Pt2ZnSi2 [P-3m1, no. 164] (at 8 GPa) was studied in PET-MAD-S 1.6 (machine-learned potential), where its elastic constant C11 equals 180.0 GPa, its elastic constant C12 equals 233.3 GPa, its elastic constant C13 equals 141.2 GPa, its elastic constant C33 equals 195.0 GPa and its elastic constant C44 equals 50.82 GPa.
K2CdGeSe4 [I-4, no. 82] was studied in PET-MAD-S 1.6 (machine-learned potential), where its elastic constant C11 equals 54.87 GPa, its elastic constant C12 equals 18.99 GPa, its elastic constant C13 equals 17.69 GPa, its elastic constant C33 equals 21.15 GPa and its elastic constant C44 equals 9.72 GPa.
BaCrPO6 [P312, no. 149] (on the lattice of BaMoPO6) was studied in MACE-MPA-0 (machine-learned potential), where its elastic constant C11 equals 35.83 GPa, its elastic constant C12 equals 165.1 GPa, its elastic constant C13 equals 37.73 GPa, its elastic constant C33 equals 112.7 GPa and its elastic constant C44 equals 20.08 GPa.
Within CHGNet 0.3.0 (machine-learned potential), AlB2-type chromium diboride [P6/mmm, no. 191] is found to have an elastic constant C11 of 290.5 GPa, an elastic constant C12 of 226.8 GPa, an elastic constant C13 of 114.9 GPa, an elastic constant C33 of 181.8 GPa and an elastic constant C44 of -3.51 GPa. In the lab, it shows a C11 of 583.7 GPa (single crystal, 300 K, rectangular parallelepiped resonance), a C12 of 117.3 GPa (single crystal, 300 K, rectangular parallelepiped resonance), a C13 of 119.7 GPa (single crystal, 300 K, rectangular parallelepiped resonance), a C33 of 343.3 GPa (single crystal, 300 K, rectangular parallelepiped resonance) and a C44 of 143.1 GPa (single crystal, 300 K, rectangular parallelepiped resonance).
Within PET-MAD-S 1.6 (machine-learned potential), Hg2MgSSe2 [P-3m1, no. 164] is found to have an elastic constant C11 of 90.23 GPa, an elastic constant C12 of 53.39 GPa, an elastic constant C13 of 46.82 GPa, an elastic constant C33 of 98.84 GPa and an elastic constant C44 of -18.90 GPa.
HgAsN [P3m1, no. 156] was studied in PET-OMat-S (machine-learned potential) (remark: doubtful: it relaxed to a cell whose proportions differ from the given one's by over 8%), where its elastic constant C11 equals 127.0 GPa, its elastic constant C12 equals 62.64 GPa, its elastic constant C13 equals -1.17 GPa, its elastic constant C33 equals 22.05 GPa and its elastic constant C44 equals -5.00 GPa.
Within EAM (force field), W2Co3Ni3 [R32] is found to have an elastic constant C11 of 232.4 GPa, an elastic constant C12 of 182.1 GPa, an elastic constant C13 of 133.2 GPa, an elastic constant C33 of 252.8 GPa and an elastic constant C44 of 41.28 GPa.
Within PET-OMat-S (machine-learned potential), Au2AgSb [P4/mmm] is found to have an elastic constant C11 of 117.0 GPa, an elastic constant C12 of 68.10 GPa, an elastic constant C13 of 89.14 GPa, an elastic constant C33 of 116.6 GPa and an elastic constant C44 of 16.95 GPa.
Within HISS, CoFe7 [Fm-3m, no. 225] (remark: doubtful: the cell is unstable against strain in DFT) is found to have an elastic constant C11 of -93.81 GPa, an elastic constant C12 of 133.8 GPa and an elastic constant C44 of -420.7 GPa.
Within MACE-MPA-0 (machine-learned potential), Ba2SrRuS6 [R-3, no. 148] is found to have an elastic constant C11 of 76.24 GPa, an elastic constant C12 of 50.73 GPa, an elastic constant C13 of 28.33 GPa, an elastic constant C33 of 52.12 GPa and an elastic constant C44 of 8.11 GPa.
VNiCoGa [F-43m, no. 216] was studied in SevenNet-l3i5 (machine-learned potential), where its elastic constant C11 equals 125.1 GPa, its elastic constant C12 equals 189.1 GPa and its elastic constant C44 equals 69.90 GPa.
Within PBEsol, BaZn2Bi2 [P-3m1, no. 164] (remark: doubtful: the cell is unstable against strain in DFT) is found to have an elastic constant C11 of 69.90 GPa, an elastic constant C12 of 25.50 GPa, an elastic constant C13 of 26.48 GPa, an elastic constant C33 of 62.05 GPa and an elastic constant C44 of -18.64 GPa.